Calculated properties

HfNb4C2N3 (R-3m, no. 166) was studied in PET-MAD-S 1.6 (machine-learned potential), where its bulk modulus B_0 equals 253 GPa. Within PBE+D3(BJ), InTe (P63/mmc, no. 194) (on the lattice of InSe) is found to have a bulk modulus B_0 of 58 GPa. Experimentally, InTe (I4/mcm) has a bulk modulus of 28.7 GPa (high-pressure diffraction).